Computed values

DFT-PBEsol gives the (100) face of tetragonal Bi2O2S (bismuth oxysulfide) (I4/mmm) (7.6 Å thick layer) an ionization potential (IP) of 4.98 eV.
DFT-r2SCAN gives rhombohedral C (carbon) (R-3) a computed lowest direct bandgap of 4.983 eV. Experiment gives C (Fd-3m) a smallest direct gap of 7.3 eV (ultraviolet reflectance with Kramers-Kronig analysis).
DFT-PBE predicts that a neutral Br vacancy defect (VBr) in vacancy-ordered double perovskite rubidium hexabromotellurate (Fm-3m) (relative to the pure elements, supercell of 36 atoms) has a formation energy E_f of 1.48 eV.
HSE06@PBE gives a neutral S vacancy defect (VS) (site 1 of 3) in trigonal SnZrS3Se (P3m1) (periodic cell with 24 atoms) a computed widest band gap in the vicinity of the Fermi level of 1.316 eV and a computed HOMO-LUMO gap of 1.316 eV.